First-principles data

Compound; Space group; Case; experiment; Theory; Remark; Volume per atom [Å^3/atom]
ordered Mg0.25Cd0.125Zn0.625Se; #160; (0001)-plane biaxial strain: -1%; -; DFT-PBEsol; -; 24.2
monoclinic silver monoxide; -; (001)-plane biaxial strain: -0.8%; unstrained AgO (P21/c): volume 13.33 Å³/atom (diffraction); WC; doubtful; 12.9